monoclinic ordered Ge₁.₅Si₁.₅N₄ [Cc, monoclinic], (100) biaxial strain, ε = +1% by r²SCAN+D3(BJ)-ATM => computed minimum direct band gap 3.572 eV
monoclinic Cd₃Bi₂S₂Cl₈ [C2/m, monoclinic] by PET-OMAD-S+D3(BJ) (machine-learned potential) => ΔEf -0.97 eV per atom
monoclinic CoAu₂Ag [C2/m, monoclinic], uniaxial strain ε = +1.6% along [100] by GGA-PBEsol => magnetization M 0.43 μB per atom
tetragonal Sn₂ZrTiO₆ [P4/mmm, tetragonal], in the Pb₂ZrTiO₆ lattice by GGA-PBEsol => mean nearest-neighbour distance 2.134 Å, average nearest-neighbor distance at the 12-coordinate Sn site 2.856 Å
GeBi2Sb2Se7 [P-3m1] by rev-vdW-DF2 (remark: doubtful: the gap is so narrow that the bands may be crossed or inverted) => computed minimum direct band gap 0.060 eV
Hf2ZrTiN4 [P2/m], +1% biaxial strain in the (100) plane by GGA-PBEsol => a 5.413 Å, b-axis length 3.183 Å, lattice parameter c 5.505 Å, mass per unit volume 10.28 g/cm³, mean nearest-neighbour distance 2.222 Å, minimum first-shell distance around Zr 2.260 Å
tetragonal CaHfNi₂C₂ [P4̄m2, tetragonal], (001) biaxial strain, ε = -3% by LDA => a 3.422 Å, lattice parameter c 6.683 Å, mass per unit volume 7.636 g/cm³, mean nearest-neighbour distance 1.941 Å, minimum first-shell distance around C 1.713 Å, longest center-to-vertex distance in the C coordination polyhedron 1.713 Å
bayerite H₃AlO₃, (100) biaxial strain, ε = -1% by PBE+D3 => computed minimum direct band gap 5.706 eV
rock-salt VH [Fm3̄m, cubic] by GGA-PBEsol => computed electronic band gap 0.00 eV
monoclinic KBiHf₂O₆ [C2/m, monoclinic] by MACE-MPA-0 (machine-learned potential) => bulk modulus B0 96 GPa
monoclinic KSb₂ [C2/m, monoclinic] by GGA-PBEsol => atomic volume 35.9 Å³ per atom
hexagonal ordered W₀.₅Mo₀.₅Te₂ [P6̄m2, hexagonal], under an applied pressure of 4 GPa by revPBE => computed electronic band gap 0.56 eV
GeSi2N4 [Cc], +1% biaxial strain in the (001) plane by GGA-PBEsol => average in-plane stress (tensile positive) 4.747 GPa
Sr2PbTi3O9 [P4/mmm], at 16 GPa by r²SCAN => computed minimum direct band gap 2.521 eV
monoclinic Pb₂Sn₄Se₃Te₃ [P2/m, monoclinic], (001) biaxial strain, ε = -3.6% by PET-MAD-S 1.6 (machine-learned potential) => atomic volume 29.8 Å³ per atom
rhombohedral MgZnGe₂O₆ [R3, rhombohedral], uniaxial strain ε = -1.2% along [112̄0] by mBJ => hole eff. mass (directional harmonic avg.) 2.268 mₑ
monoclinic CdAl₂Se₂Te₂ [C2, monoclinic], (001) biaxial strain, ε = -1.5% by HSE06@PBE => computed electronic band gap 2.31 eV
SnGeTe2 [C2/m], C2/m order by GGA-PBEsol => mass per unit volume 6.533 g/cm³, mean nearest-neighbour distance 2.993 Å, a 7.487 Å, b-axis length 12.94 Å, lattice parameter c 7.453 Å, lattice parameter β (conventional cell) 109.4 deg
rhombohedral Li₈TiO₆ [R3̄, rhombohedral] by r²SCAN (remark: doubtful) => average electron effective mass 4.22 mₑ
trigonal LuF₃ [P3̄m1, trigonal], uniaxial strain ε = -1.2% along [0001] by PBE+D3 (remark: doubtful) => lowest optical-branch frequency at the BZ center (negative for an imaginary mode) 113.9 cm^-1
tetragonal CsRb₃H₂Br₂ [I4/mmm, tetragonal] by SevenNet-0 (machine-learned potential) => ΔEf -0.96 eV per atom
monoclinic CrI₂ [P2₁, monoclinic], ε_biax = +4.5% in the (010) plane, all other strains zero by SCAN (remark: doubtful) => hole eff. mass (directional harmonic avg.) 2.416 mₑ
monoclinic S [C2/m, monoclinic] by GGA-PBE (remark: doubtful) => electronic density of states near the Fermi level (within about 0.2 eV) 0.407 states/eV per atom
TiWN2 [P-6m2], on the lattice of HfWN2 by GGA-PBE => mean nearest-neighbour distance 2.221 Å, average nearest-neighbor distance at the 6-coordinate Ti site 2.322 Å
CsCl-type CuTi by RPBE => ΔEf -0.04 eV per atom; vs experiment: CuTi (P4/nmm): formation enthalpy = -0.0995 eV/atom (powder, high-temperature calorimetry)
tetragonal ordered Zr₀.₇₅Ti₀.₂₅O₂ [P4/mmm, tetragonal] by HSEsol => computed minimum direct band gap 3.036 eV
orthorhombic TaNb₂N₃ [Immm, orthorhombic], under an applied pressure of 2 GPa by MACE-MPA-0 (machine-learned potential) => atomic volume 11.1 Å³ per atom
delafossite CuScO2 [R-3m] by HSE => computed minimum direct band gap 3.652 eV; vs experiment: optical gap = 3.88 eV (3-layer polytype, powder, UV-vis absorption spectra)
ZrWS4 [P-6m2] by GFN1-xTB (tight binding) (remark: doubtful: it relaxed to a cell whose proportions differ from the given one's by over 8%) => bulk modulus B0 58 GPa
hexagonal TaMoCo₆ [P6̄m2, hexagonal] by SCAN => atomic volume 11.3 Å³ per atom
CoIrPt2CuAl5 [Pm], on the lattice of CoIrNi2CuAl5 by GGA-PBE => computed electronic band gap 0.00 eV
monoclinic ZnNi₄O₇ [C2/c, monoclinic] by PBE+U => magnetization M 0.00 μB per atom